Simulation summary

| Compound | Space group | System | Theory | Result | measured |
|---|---|---|---|---|---|
| Ga4PAsSb2 | P1 | Cm order with 46% unlike pairs | DFT (PBE) | cell parameter a 4.191 Å; b-axis length 7.261 Å; cell parameter along the c axis 7.268 Å; density 5.003 g/cm^3; mean nearest-neighbour distance 2.492 Å | - |
| Bi₂RuFeO₆ | C2/m | at 3 gigapascals | DFT (r2SCAN) | cell parameter a 5.852 Å; b-axis length 5.406 Å; cell parameter along the c axis 7.857 Å; density 8.965 g/cm^3; mean nearest-neighbour distance 2.021 Å; minimum first-shell coordination distance d_min of Bi 2.186 Å | - |
| ruthenium diboride | Pmmn | - | DFT (r2SCAN) | cell parameter a 2.871 Å; b-axis length 4.641 Å; cell parameter along the c axis 4.037 Å; density 7.576 g/cm^3; mean nearest-neighbour distance 1.934 Å; minimum first-shell coordination distance d_min of Ru 2.157 Å | a = 4.645, b = 2.865, c = 4.046 Å (orthorhombic layered, puckered boron honeycomb, powder x-ray diffraction, on the paper's own axes), density 7.567 g/cm³ (X-ray) |
| Er₄Fe₅Co₃ | P6̄m2 | - | DFT (PBE) | cell parameter a 5.130 Å; cell parameter along the c axis 8.187 Å | - |
| cristobalite-like boron orthophosphate | - | - | DFT (PBEsol) | cell parameter a 4.385 Å; cell parameter along the c axis 6.674 Å; density 2.738 g/cm^3; mean nearest-neighbour distance 1.478 Å | a = 4.338, c = 6.651 Å (tetragonal, ordered low-cristobalite superstructure, 293 K, powder X-ray diffraction with LaB6 standard), density 2.807 g/cm³ (tetragonal, X-ray density, hydrothermally grown) |
| B20 PtAl | P213 | at 12 GPa | DFT (r2SCAN) | cell parameter a 4.794 Å; density 13.39 g/cm^3; mean nearest-neighbour distance 2.562 Å; minimum first-shell coordination distance d_min of Pt 2.562 Å; distance from platinum to the furthest atom in its first coordination sphere 2.576 Å; relative change in volume ΔV/V0 -5.045 % | PtAl (B20, P213) at ambient pressure: a = 4.855 Å; PtAl (P213) at ambient pressure: density 12.8 g/cm³ (X-ray) |
| YAgGe | P6̄2m | -1% uniaxial deformation along [112̄0] | DFT (r2SCAN) | cell parameter a 7.131 Å; cell parameter along the c axis 4.222 Å; density 7.263 g/cm^3; mean nearest-neighbour distance 2.793 Å; minimum first-shell coordination distance d_min of Ge 2.703 Å; distance from germanium to the furthest atom in its first coordination sphere 3.011 Å | - |
| Cu₂CdSnO₄ | P3̄m1 | (112̄0) plane strained biaxially by -0.8% | DFT (r2SCAN) | cell parameter a 3.397 Å; cell parameter along the c axis 11.45 Å; density 6.073 g/cm^3; mean nearest-neighbour distance 1.898 Å; minimum first-shell coordination distance d_min of Sn 2.188 Å; distance from tin to the furthest atom in its first coordination sphere 2.204 Å | - |
| In₂Ga₂P₃Sb | Amm2 | Pm ordering | DFT (PBEsol) | cell parameter a 4.118 Å; b-axis length 8.190 Å; cell parameter along the c axis 11.74 Å; density 4.897 g/cm^3; mean nearest-neighbour distance 2.459 Å | - |
| GeSi₃O₈ | Immm | - | DFT (PBE) | cell parameter a 5.515 Å; b-axis length 6.071 Å; cell parameter along the c axis 6.119 Å; density 4.617 g/cm^3; mean nearest-neighbour distance 1.795 Å; minimum first-shell coordination distance d_min of Si 1.779 Å | - |
| CdZnSi₂O₆ | R3 | - | DFT (PBEsol) | cell parameter a 4.835 Å; cell parameter along the c axis 14.51 Å; density 5.596 g/cm^3; mean nearest-neighbour distance 1.840 Å; minimum first-shell coordination distance d_min of Cd 2.154 Å; distance from cadmium to the furthest atom in its first coordination sphere 2.420 Å | - |
| CsCl-type thallous bromide | - | - | DFT (PBE) | cell parameter a 4.045 Å; density 7.132 g/cm^3; mean nearest-neighbour distance 3.503 Å | a = 3.97 Å (cubic), density 7.557 g/cm³ (cubic, 290.3 K) |
| MnFeCo₃Ni₃ | R3̄m | (0001) plane strained biaxially by +0.75% | DFT (PBEsol) | cell parameter a 4.963 Å; cell parameter along the c axis 12.14 Å; density 8.917 g/cm^3; mean nearest-neighbour distance 2.479 Å; minimum first-shell coordination distance d_min of Co 2.479 Å; distance from cobalt to the furthest atom in its first coordination sphere 2.482 Å | - |
| InBN₂ | P3m1 | - | DFT (PBE) | cell parameter a 3.082 Å; cell parameter along the c axis 5.222 Å; density 5.940 g/cm^3; mean nearest-neighbour distance 1.714 Å | - |
| Li₂NbBiO₆ | R3 | (0001) plane strained biaxially by +2.4% | DFT (PBE) | cell parameter a 5.534 Å; cell parameter along the c axis 14.51 Å; density 5.332 g/cm^3; mean nearest-neighbour distance 2.051 Å; minimum first-shell coordination distance d_min of Li 2.181 Å; distance from lithium to the furthest atom in its first coordination sphere 2.367 Å | - |
| InAlN₂ | P3m1 | +1.5% uniaxial deformation along [0001] | DFT (PBEsol) | cell parameter a 3.302 Å; cell parameter along the c axis 11.01 Å; density 5.425 g/cm^3; mean nearest-neighbour distance 1.980 Å; minimum first-shell coordination distance d_min of Al 1.881 Å; distance from aluminum to the furthest atom in its first coordination sphere 1.989 Å | - |